Si2SeCl2 (space group Cmcm); r2SCAN+D4; net moment 0.00 μB per atom
TaTe2 (space group P63/mmc); DFT-LDA; computed band gap 0.00 eV [lab value: TaTe2 (C2/m): band gap 0 eV (metallic, no gap)]
CaCdSbBr (space group P-3m1); DFT (r2SCAN); mean electron mass 0.40 electron masses
Ta2NiTe5 (space group Cmcm); r2SCAN+rVV10; computed band gap 0.00 eV